Computed values

1. HfPtSi (F-43m, cubic), (001)-plane biaxial strain: -1.2%: DFT (PBEsol) incompressibility 182 GPa
2. rocksalt potassium hydride: DFT (PBEsol) incompressibility 15 GPa [experiment: bulk modulus 15.6 GPa (powder, high-pressure X-ray diffraction)]
3. rocksalt strontium oxide (Fm-3m, cubic): DFT (PBEsol) incompressibility 94 GPa [experiment: bulk modulus 91.2 GPa (adiabatic)]
4. Co2ScSi2 (I4/mmm): DFT (PBEsol) incompressibility 171 GPa